Within HSE12, the (11-20) AcKSeTe surface (#160) (9.3 Å thick film) is found to have a calculated band gap of 3.06 eV. The (010) surface of Ca2SnSe4 (Pbam) (11.7 Å film) was studied in DFT-PBEsol, where its calculated band gap equals 0.53 eV. The (110) surface of ScNbO4 (C2/m) (11.1 Å film) was studied in HISS+SOC, where its calculated band gap equals 5.86 eV. When ScNbO4 (P2/c) is measured, the optical gap is 4.8 eV (from a fit with excitons, not a Tauc plot, at room temperature, by diffuse reflectance, on a powder). the (110) AuIn2Pd surface (#123) (7.0 Å thick film) was studied in r²SCAN+SOC, where its calculated band gap equals 0.00 eV. Within HSE06@PBE, a 2D form of orthorhombic Sb2Se3 (#62) (1 monolayer) is found to have a calculated band gap of 1.29 eV. In experiments on bulk Sb2Se3 (orthorhombic, Pnma), the band gap is 1.2 eV. Within DFT-r2SCAN, the (110) N5Ti2VZr2 surface (#107) (8.7 Å thick film) is found to have a calculated band gap of 0.00 eV. HfS2Se2Zr (#11) was studied in HISS, where its calculated band gap equals 1.69 eV. IrRbTe2 (#166) was studied in DFT-r2SCAN, where its calculated band gap equals 1.09 eV. Within DFT-r2SCAN, Co3IrRhRu2 (#6) is found to have a calculated band gap of 0.00 eV. A 2D form of Hf2Te6Ti (#12) (1 monolayer) was studied in HSE06+D3(BJ), where its calculated band gap equals 0.00 eV. Within TM, scheelite-type IO4Rb is found to have a calculated band gap of 3.09 eV. Within DFT-HSE06, the (001) surface of Sc4FeGa (C2/c) (10.6 Å film) is found to have a calculated band gap of 0.00 eV. Within r²SCAN+D3(BJ), Al2N6ScY3 (#12) is found to have a calculated band gap of 1.05 eV. LaRuNiGa2 (P4/nmm) was studied in MS-PBEl, where its calculated band gap equals 0.00 eV. The (100) surface of Ni7Cu3 (C2/m) (12.3 Å film) was studied in DFT-HSE06, where its calculated band gap equals 0.00 eV. the (110) GePt5 surface (#12) (13.4 Å thick film) was studied in BEEF-vdW, where its calculated band gap equals 0.00 eV.